Calculated properties

Compound & Symmetry & Case & Theory & Remark & Result & lab value \\
\hline
Cu$_2$CN$_2$ & I4/mmm & - & DFT (r2SCAN) & - & wavenumber of the lowest-lying optical phonon at the Brillouin zone centre (negative if imaginary) 30.44 cm^-1 & - \\
TcN & P63/mmc & - & DFT (LDA) & - & N(E) within ~0.2 eV of E$_F$ 0.641 states/eV per atom; Fermi velocity averaged over the Fermi surface 5.467 10⁵ m/s & - \\
Cr$_2$NbMoN$_4$ & P3m1 & - & DFT (LDA) & - & N(E) within ~0.2 eV of E$_F$ 0.490 states/eV per atom & - \\
ordered W$_{0.25}$Mo$_{0.75}$S$_{1.5}$Se$_{0.5}$ & Pm & - & r²SCAN+D3(BJ) & - & computed energy band gap 0.97 eV & - \\
Nb$_3$Mo$_3$PtAl & Pmm2 & -2% axial strain in the [100] direction & DFT (PBEsol) & - & distance from molybdenum to the furthest atom in its first coordination sphere 3.112 Å; average lateral strain 0.510 % & - \\
HfSSe & - & two-dimensional crystal & rSCAN & without LO-TO splitting & ω$_{max}$(Γ) 314 cm^-1 & - \\
Ti3VSi4 & Pmmm & - & TPSS & - & V/N 13.8 Å^3/atom & - \\
CuPt-ordered GaAs$_{0.5}$Sb$_{0.5}$ & - & - & LAK & doubtful & N(E) within ~0.2 eV of E$_F$ 0.009 states/eV per atom & - \\
baddeleyite-type HfO$_2$ & - & -3% axial strain in the [100] direction & SevenNet-l3i5 (machine-learned potential) & - & V/N 11.5 Å^3/atom & unstrained HfO2 (P21/c): volume 11.53 Å³/atom (diffraction) \\
Ag$_3$Cu$_3$Bi$_2$ & Pmm2 & - & DFT (PBE) & - & V/N 19.2 Å^3/atom & - \\
GaAlO$_3$ & Cm & under biaxial strain of +1% in the (001) plane & DFT (PBE) & - & strain-induced change in total energy 2.019 meV per atom; average in-plane stress (tensile positive) 3.436 GPa & - \\
ordered CuGa$_{0.5}$Al$_{0.5}$O$_2$ & Pnnm & under biaxial strain of -4.5% in the (001) plane & DFT (PBE) & - & computed minimum vertical band gap 1.908 eV & - \\
Mg$_3$CuS$_4$ & P$\bar{6}$m2 & - & DFT (PBE) & - & magnetic moment 0.00 μB/atom & - \\
TaCrAlC & P6$_3$mc & - & PET-OMat-S (machine-learned potential) & - & B$_0$ 159 GPa & - \\
zinc-blende HgSe & F-43m & - & SevenNet-0 (machine-learned potential) & - & B$_0$ 42 GPa & bulk modulus 53.8 GPa \\
Li$_3$V$_3$S$_5$Se & Cm & - & PET-OMAD-S (machine-learned potential) & - & formation energy per atom -1.15 eV/atom & - \\
ordered Hf$_{0.5}$Ti$_{0.5}$Si & Cmmm & - & DFT (PBE) & - & N(E) within ~0.2 eV of E$_F$ 0.537 states/eV per atom; Fermi velocity averaged over the Fermi surface 3.901 10⁵ m/s & - \\
α-quartz SiO2 & P3221 & +1% uniaxial strain along [0001] & DFT (PBEsol) & - & static dielectric constant 4.6 & unstrained SiO2 (quartz, P3121): static permittivity 4.52 \\
SrMn$_2$BiO$_6$ & I4mm & under uniaxial strain of -3.6% in the [100] direction, other dimensions fixed & DFT (r2SCAN) & doubtful & strain-induced change in total energy 14.76 meV per atom & - \\
ZnSO$_4$ & F$\bar{4}$3m & - & DFT (PBEsol) & - & B$_0$ 78 GPa & - \\
anatase-type SnO2 & I41/amd & - & HSEsol & - & computed minimum vertical band gap 3.666 eV & SnO2 (P42/mnm): band gap 3.6 eV (n-type) \\
Mg$_3$CdZn$_2$O$_6$ & Cm & -3% axial strain in the [010] direction & DFT (PBEsol) & - & strain-induced change in total energy 4.069 meV per atom; uniaxial stress (tension positive) -3.420 GPa & - \\
Nb2WMo2 & R-3m & -2% biaxial strain in the (0001) plane & PET-OMAD-S (machine-learned potential) & - & V/N 16.0 Å^3/atom & - \\
Au2AgCu & Fm-3m & on the lattice of Pt2AgCu & DFT (PBEsol) & - & mean nearest-neighbour distance 2.665 Å; mean Au-site bond distance (CN = 8) 2.665 Å & - \\